In3Al2Ga2P2As5 (No. 8) by DD-RSH-CAM => calculated bandgap energy 1.5 eV
RbBrF2 (R-3m) by DFT-HSE06 => calculated bandgap energy 4.6 eV
Ti2Ga3 (110) surface (No. 83), 8.8 Å film by BEEF-vdW => calculated bandgap energy 0.0 eV
Ga2AlTe4 (No. 121) by HISS+SOC => calculated bandgap energy 0.0 eV
HfTiSnS6 (No. 8), nanosheet, 1 layer by HSE06+D3(BJ) => calculated bandgap energy 1.6 eV
ZrTiS2Se2 (Cm) by rVV10 (remark: doubtful: the gap is so narrow that the bands may be crossed or inverted) => calculated bandgap energy 0.0 eV
Ir5Pt (110) surface (No. 123), 5.8 Å film by DFT-HSE06 => calculated bandgap energy 0.0 eV
Ba3Pd4Zn4 (001) surface (No. 217), 7.9 Å film by optB88-vdW => calculated bandgap energy 0.0 eV
C15 NbCo2 (No. 227) by DFT-HSE06 => calculated bandgap energy 0.0 eV [measured: band gap 0 eV (MgCu2 type, a metal, no gap)]
Cu2GaAlTe4 (No. 42) by GW (G0W0 from r²SCAN) => calculated bandgap energy 0.9 eV [measured: Cu2GaAlTe4 (alloy, I-42d): band gap 1.45 eV (nanostructure)]
Pb4CdSTe4 (No. 166) by DFT-PBEsol => calculated bandgap energy 0.4 eV
HfCu2In, (110) film, about 9 Å thick, with Co for the outermost Cu by HISS => calculated bandgap energy 0.0 eV
HoCuS2 (100) surface (No. 62), 6.7 Å film by DFT-PBEsol (remark: not the ground state; doubtful: the gap is so narrow that the bands may be crossed or inverted) => calculated bandgap energy 0.1 eV
Au4Ag3In2 (No. 12) by HSEsol => calculated bandgap energy 0.0 eV
ScMnSi, (100) film, about 8 Å thick (on the ordered crystal's own axes) by PBEsol+DMFT => calculated bandgap energy 0.0 eV
Be8Hf3Zr (No. 69) by DFT-HSE06 => calculated bandgap energy 0.0 eV
HfTiCu (No. 123) by DFT-HSE06 => calculated bandgap energy 0.0 eV
Ta4C2SbAs (No. 187) by HSE12s => calculated bandgap energy 0.0 eV
ZrBi (001) surface (No. 129), 6.3 Å film by DFT-PBEsol => calculated bandgap energy 0.0 eV
Ag2TlAlS4 (I-4) by M08-SO => calculated bandgap energy 3.6 eV
Ru4Ni (Immm), (001) surface, 6.5 Å film by DFT-HSE06 => calculated bandgap energy 0.0 eV
Al5P4As (No. 8) by TM => calculated bandgap energy 1.5 eV
CaHSBr (P63mc), (11-20) surface, 8.7 Å film by r²SCAN+SOC => calculated bandgap energy 4.7 eV
MgAu2Bi (110) surface (No. 123), 9.7 Å film by DFT-HSE06 => calculated bandgap energy 0.0 eV